First-principles data

| Compound | Symmetry | Case | Theory | Remark | Result | lab value |
|---|---|---|---|---|---|---|
| greenockite (CdS) | - | neutral S interstitial, biaxial ε∥ = -1.6% on (0001), 36 atoms/cell | HSE | - | calculated largest gap near EF 1.781 eV; calculated gap between the highest occupied and lowest unoccupied levels 1.781 eV | undoped CdS (P63mc): band gap 2.4 eV (bulk) |
| lithium chromium oxide (Li2CrO3) | C2/c, monoclinic | - | GGA-PBE | - | calculated E_gap 0.9 eV | - |
| geikielite (MgTiO3) | - | (0001) facet, film thickness 9.4 Å | rigid-ion Morse (force field) | - | surface energy γ 2.2 J/m^2 | - |
| TiGeO4 | Cmmm, orthorhombic | - | LDA | doubtful: it includes the strain energy of another functional's geometry | E_form -2.7 eV/atom | - |
| intermetallic SrCa2MgPb2(100) surface | Pmn21, orthorhombic | film thickness 5.1 Å | GGA-PBE | - | surface energy γ 0.5 J/m^2 | - |
| KTl2Bi | Fm-3m | - | GGA-PBE | - | calculated E_gap 0.0 eV | - |
| w-AlN(10-10) surface | - | film thickness 13.5 Å | HSE06@PBE | - | calculated direct gap Eg,dir 4.116 eV | bulk AlN (P63mc): band gap 6.02 eV |
| hafnium tin molybdenum sulfide (HfSnMoS6) | - | 2D form | GGA-PBEsol | - | E_vac − E_CBM 5.5 eV | - |
| gallium aluminum oxide (GaAlO3) | R-3, rhombohedral | (0001) facet, film thickness 13.3 Å | GGA-PBEsol | - | calculated direct gap Eg,dir 3.748 eV | GaAlO3 (alloy, R-3c): band gap 6.45 eV (film, XPS energy-loss onset) |
| intermetallic TiCu | Amm2, orthorhombic | - | GGA-PBE | - | unit-cell parameter a 4.471 Å; cell parameter along the b axis 2.747 Å; unit-cell parameter c 14.28 Å | - |
| barium cobalt nickel arsenide (BaCoNiAs2) | I-4m2, tetragonal | (100) facet, film thickness 7.9 Å | GGA-PBEsol | - | avg. NN distance rNN 2.471 Å; film thickness t from the outermost nuclear positions 6.284 Å; shortest nearest-neighbor distance 2.227 Å | - |
| AlBP2(010) surface | Cm, monoclinic | film thickness 6.6 Å | GGA-PBE | - | calculated direct gap Eg,dir 0.891 eV | - |
| L10 CoNi | - | - | GGA-PBEsol | - | V/N 10 Å3/atom | - |
| ordered Cd0.75Hg0.25Se | P-43m, cubic | - | GGA-PBE | - | E_form -0.5 eV/atom | - |
| RuGeS | Pmn21, orthorhombic | - | GGA-PBE | - | unit-cell parameter a 2.975 Å; cell parameter along the b axis 5.358 Å; unit-cell parameter c 6.087 Å; crystallographic density Dx 7.043 g/cc; avg. NN distance rNN 2.355 Å; shortest nearest-neighbor distance 2.316 Å | - |
| YInCl2 | R3m | - | PBE+D3(BJ) | - | unit-cell parameter a 3.632 Å; unit-cell parameter c 26.96 Å; crystallographic density Dx 4.442 g/cc; avg. NN distance rNN 2.747 Å; mean layer spacing 8.988 Å | - |
| In6Te5S | Cm, monoclinic | - | HSE | - | calculated E_gap 0.8 eV | - |
| InAlPAs | R3m | (11-20) surface, 10.3 Å film | GGA-PBE | - | avg. NN distance rNN 2.459 Å; film thickness t from the outermost nuclear positions 9.152 Å; shortest nearest-neighbor distance 2.363 Å | - |
| α-TeI | - | 2D form, layer number N = 1 | PBE0@PBE | - | calculated direct gap Eg,dir 2.207 eV | bulk TeI (α, P-1): optical gap 1.32 eV (optical) |
| intermetallic Zr3Ga2(100) surface | P4/mbm, tetragonal | film thickness 10.9 Å | GGA-PBEsol | - | surface energy γ 2.2 J/m^2 | - |
| intermetallic CoCu4 | - | (100)-oriented film, around 7 Å thick, {211} surface in the parent cubic setting, substitutional Ag on the outermost Cu sites | GGA-PBEsol | - | total magnetic moment per atom 0.3 μB per atom | - |
| beta-SiC(110) surface | - | 9.2-Å-thick slab passivated with hydrogen | PBE0@PBE | - | E_vac − E_CBM 2.5 eV | - |
| Mg3Zn2O5 | Immm | (001) surface, 7.5 Å film | r²SCAN | - | VBM depth below vacuum 4.2 eV | - |
| ordered GaSe0.5S0.5 | R3m, rhombohedral | - | PET-OMat-S+D3(BJ) (machine-learned potential) | - | V/N 23 Å3/atom | - |
| alpha-Si3N4 | P31c | C substituting for N (site 4 of 4), 1 in 16 | GGA-PBEsol | - | substitutional energy 4.1 eV | - |
| gallium aluminum phosphide (Ga2AlP3) | Imm2, orthorhombic | (100) facet, film thickness 5.8 Å | SCAN | - | VBM depth below vacuum 5.8 eV | - |
| zinc-blende CuCl | F-43m | (110) surface, 5.6 Å film | GGA-PBE | - | VBM depth below vacuum 5.6 eV | - |
| Ti4CN(100) surface | I-4m2, tetragonal | film thickness 6.2 Å | GGA-PBEsol | - | WF 3.6 eV | - |
| PtNi3 | C2/m | (100) surface, 12.7 Å film | r²SCAN | - | total magnetic moment per atom 0.7 μB per atom | - |
| Sc2InAlN4 | R-3m | - | PBE0 | - | calculated E_gap 3.3 eV | - |
| B5N2P3(010) surface | Imm2, orthorhombic | film thickness 14.8 Å | PBE+D3(BJ) | - | WF 5.1 eV | - |
| intermetallic PtCu2 | Immm, orthorhombic | Ni at the Pt position, with 20% nickel | GGA-PBE | - | DOS near EF (about ±0.4 eV) 0.555 states/eV per atom | - |